DFT results

At the WC level, ordered Mg0.375Zn0.625O [Cm] shows a calculated direct gap Eg,dir of 1.426 eV.
According to DFT (LDA), an ultrathin sheet of ordered SnS1.5Se0.5 (remark: doubtful: the cells may differ in a second way, such as a distortion that only some of them made, so their differences needn't come from the stated change) has a calculated direct gap Eg,dir of 1.010 eV.
At the HSE03+SOC level, MgSnO2 [P4mm] (at 2 GPa) shows a calculated direct gap Eg,dir of 2.489 eV.
At the PBE+D3(BJ) level, indium(II) telluride (InTe) [P63/mmc] (-1.2% biaxial strain in the (0001) plane) shows a calculated direct gap Eg,dir of 0.520 eV. Experimentally, InTe (P63/mmc) has a band gap of 1.8 eV (film, 2 layers, scanning tunnelling spectroscopy).